CsIBr$_{2}$ in R$\bar{3}$m, #166 by PET-OMAD-S+D3(BJ) (machine-learned potential) → volume per atom 35.1 Å^3/atom
half-Heusler HfPdSn in F$\bar{4}$3m, #216 by HSE12s → computed band gap E$_{g}$ 0.42 eV
YGa in Cmcm, #63 by DFT (PBEsol) (remark: without LO-TO splitting) → highest phonon wavenumber at q = 0 (without LO–TO splitting) 204 cm⁻¹
Ga$_{2}$Te$_{5}$ in I4/m, #87, [001] axis strained uniaxially by -2.4% by DFT (r2SCAN) → computed band gap E$_{g}$ 1.32 eV [experiment: Ga2Te5 (I4/m): smallest direct gap = 1.36 eV (film, optical absorption corrected for scattering)]